Formula  Space group  Case  Functional  Remark  Result  measured
ZnMg2O3  P-3m1  -1% strain applied along the [0001] axis  DFT-PBE  -  average lateral strain 0.206 %  -
MoSi2C3  Imm2  -1.5% strain applied along the [100] axis  DFT-PBE  -  longest Si–neighbour distance in the first coordination sphere 1.902 Å; average lateral strain 0.304 %  -
SnPtS4  C2/m  -  DFT (LDA)  doubtful: the gap is so narrow that the bands may be inverted  directional harmonic mean hole mass ⟨1/m_h*⟩⁻¹ 0.439 m₀  -
Al5P3As2  R3m  on the lattice of Ga5P3As2  DFT-r2SCAN  -  directional harmonic mean hole mass ⟨1/m_h*⟩⁻¹ 0.381 m₀  -
ordered AlP0.5As0.5  R3m  -  SevenNet-l3i5 (machine-learned potential)  -  mean atomic volume 22 Å3/atom  -
Al9CuAg2  P4/mmm  -  EAM (force field)  -  Voigt–Reuss–Hill shear modulus 31.42 GPa; E_VRH 85.28 GPa; C11 134.5 GPa; C12 85.97 GPa; C13 83.05 GPa; C33 123.3 GPa  -
ordered EuS0.5Te0.5  P4/mmm  +2% strain applied along the [001] axis  DFT-PBE  doubtful  average DOS within approximately ±0.2 eV of the Fermi level 0.652 states/eV per atom; spin polarisation near the Fermi level 85.07 %  -
HfZrN2  P-6m2  -3% biaxial strain in the (0001) plane  DFT-PBE  -  average DOS within approximately ±0.2 eV of the Fermi level 0.286 states/eV per atom  -
ordered GaAs0.5Sb0.5  P-4m2  at 1 gigapascals  PET-OMAD-S (machine-learned potential)  -  mean atomic volume 20 Å3/atom  -
AlGaCu2O4  Pnnm  (001) in-plane biaxial strain of -4.5%, no out-of-plane cell relaxation  DFT-PBEsol  -  mean NN distance 1.796 Å; shortest Ga nearest-neighbour distance 1.916 Å; longest Ga–neighbour distance in the first coordination sphere 1.931 Å  -
AlGa2In2Sb5  R3m  (0001)-plane biaxial strain: +0.75%  DFT-PBE  -  lattice constant a 4.553 Å; unit cell dimension c 55.12 Å; density ρ 5.058 g/cm3; mean NN distance 2.744 Å; shortest Ga nearest-neighbour distance 2.692 Å; longest Ga–neighbour distance in the first coordination sphere 2.756 Å  -
TiSi3O8  C2  -  MACE-MPA-0 (machine-learned potential)  -  E_form -3.0 eV atom⁻¹  -
RhCo2Ni  Pmm2  -  DFT-PBE  -  average DOS within approximately ±0.2 eV of the Fermi level 1.027 states/eV per atom; spin polarisation near the Fermi level -42.83 %; largest on-site spin moment 1.839 μB  -
TiZr2Ba3O9  P4/mmm  +1% [110] uniaxial strain, lateral dimensions fixed  DFT-HSE06  -  calculated direct band gap 3.406 eV  -
ordered Mg0.5Zn0.5O  P3m1  -  DFT-PBEsol  without LO-TO splitting  maximum zone-center phonon frequency (no LO-TO splitting) 536 1/cm  -
Ni7IrSi8  Cm  at 6 gigapascals  GFN1-xTB (tight binding)  doubtful: it relaxed to a cell whose proportions differ from the given one's by over 8%  mean atomic volume 13 Å3/atom  -
TiHf2C2N  I4mm  -  DFT-PBE  -  E_form -1.2 eV atom⁻¹  -
AlGa2PAs2  P3m1  (0001)-plane biaxial strain: -1%  GW (G0W0@PBE)  -  calculated direct band gap 1.620 eV  -
AgAu3Pd4  C2/m  -  EAM (force field)  -  minimum optical phonon frequency ω_min at the Γ point (imaginary modes negative) 51.14 1/cm  -
HS  P63mc  -  PET-OMat-S (machine-learned potential)  doubtful: it includes the strain energy of another functional's geometry  E_form 0.3 eV atom⁻¹  -
MgBe3O4  I-42m  -  DFT-PBE  -  bulk modulus B 178 GPa  -
InGa4P5  R3m  at 1.5 GPa  SCAN  -  mean atomic volume 21 Å3/atom  -
CuAgAs2S2  Pmn21  (010)-plane biaxial strain: -3%  DFT-PBE  -  longest Cu–neighbour distance in the first coordination sphere 2.420 Å; out-of-plane strain normal to (010) 2.585 %  -
α-MnNaO2  -  -  PET-OMat-S (machine-learned potential)  -  mean atomic volume 11 Å3/atom  volume = 10.70 Å³/atom (diffraction)
Ni2Pt3CoFe2  Pmmm  -  LAK  doubtful: it includes the strain energy of another functional's geometry  E_form -0.3 eV atom⁻¹  -
cubic Laves phase Cr2Nb  -  -  DFT-r2SCAN  -  average DOS within approximately ±0.2 eV of the Fermi level 0.924 states/eV per atom  -
Fe5CoNi2B8  Pm  +1% uniaxial strain along [100]  DFT-PBEsol  -  average DOS within approximately ±0.4 eV of the Fermi level 0.629 states/eV per atom; spin polarisation near the Fermi level -48.12 %; largest on-site spin moment 1.032 μB; elastic strain energy 0.450 meV atom⁻¹; axial stress under uniaxial loading (tensile positive) 2.081 GPa  -
GaHgSSe  -  two-dimensional structure  DFT-PBEsol  -  average DOS within approximately ±0.2 eV of the Fermi level 0.446 states/eV per atom; average in-plane Young's modulus Y_2D 32.05 N/m  -
ZrTiSr2O6  P4/mmm  -  DFT-r2SCAN  -  E_form -3.5 eV atom⁻¹  -
WMo2ReTe8  -  sheet  DFT-PBE  -  mean NN distance 2.708 Å; distance between the outermost atomic planes 3.720 Å; lattice constant a 3.517 Å; cell parameter along the b axis 12.44 Å; mean Te-site bond distance (CN = 3) 2.729 Å  -
ZrWN  P3m1  -  SevenNet-0 (machine-learned potential)  -  mean atomic volume 14 Å3/atom  -
W2NbTaO8  Cmm2  (010)-plane biaxial strain: +2%  DFT-r2SCAN  doubtful: the cells may differ in a second way, such as a distortion that only some of them made, so their differences needn't come from the stated change  mean atomic volume 12 Å3/atom  -